Simulation summary

Q: What does HSE give for In3Ga4AlSb8 (No. 6)?
A: The calculated lowest direct band-gap energy E_dir is 0.182 eV.

Task: estimate the HSEsol result for Rb2Ag2ZrSe4 (C222) (at 1 GPa).
Answer: calculated lowest direct band-gap energy E_dir 2.875 eV and median optical excitation energy 6.051 eV

Task: estimate the revM06 result for C18H4F4N4S4 (No. 2) (at p = 2 GPa).
Answer: calculated lowest direct band-gap energy E_dir 3.640 eV

Task: estimate the HSE result for Zn2HgS2Te (No. 119) (at p = 6 GPa).
Answer: calculated lowest direct band-gap energy E_dir 1.544 eV and hole effective mass (harmonic mean over directions) 0.266 m_e

Task: estimate the r²SCAN result for SiO2 (No. 19).
Answer: calculated lowest direct band-gap energy E_dir 6.215 eV
In the lab, SiO2 (P42/mnm) shows an optical gap of 8.75 eV (single crystal, 290 K, optical absorption threshold).

Task: estimate the HSE result for Cu2HfTe3 (Imm2).
Answer: calculated lowest direct band-gap energy E_dir 1.449 eV and hole effective mass (harmonic mean over directions) 0.419 m_e

Task: estimate the HSE result for Co4AsP3Se4 (No. 8) (at the lattice parameters of Co4AsP3S4) (remark: doubtful).
Answer: calculated lowest direct band-gap energy E_dir 0.969 eV

Task: estimate the WC result for HfSnO4 (No. 129).
Answer: calculated lowest direct band-gap energy E_dir 1.137 eV

Q: What does HSE give for AlB4N5 (No. 119) ((100) in-plane biaxial strain of -1%)?
A: The calculated lowest direct band-gap energy E_dir is 4.962 eV, the E_strain is 4.054 meV per atom and the avg. in-plane stress (+ = tension) is -9.581 GPa.

Q: What does r²SCANh give for Al3Ga3S6TeSe2 (No. 8)?
A: The calculated lowest direct band-gap energy E_dir is 1.754 eV.

Q: What does mBEEF give for CoAsO4 (No. 10)?
A: The calculated lowest direct band-gap energy E_dir is 2.352 eV.

Q: What does HSE06+D3 give for S (No. 154) (at p = 0.5 GPa)?
A: The calculated lowest direct band-gap energy E_dir is 3.519 eV and the hole effective mass (harmonic mean over directions) is 1.547 m_e.

Task: estimate the B1WC result for NbSe2 (I41/a) (remark: doubtful).
Answer: calculated lowest direct band-gap energy E_dir 0.676 eV

Task: estimate the DD-r²SCANH result for CsNa2SbSe4 (I-42m) (+1.6% uniaxial strain along [100]).
Answer: calculated lowest direct band-gap energy E_dir 3.438 eV

Task: estimate the DD-r²SCANH result for C10H6Tl2F4N4 (C2/m) (at 2 GPa).
Answer: calculated lowest direct band-gap energy E_dir 3.901 eV

Task: estimate the PBE0 result for rock-salt CaO (Fm-3m).
Answer: calculated lowest direct band-gap energy E_dir 6.474 eV
In experiments on it, the smallest direct gap is 6.88 eV (NaCl type, single crystal, 2 K, direct gap at X point).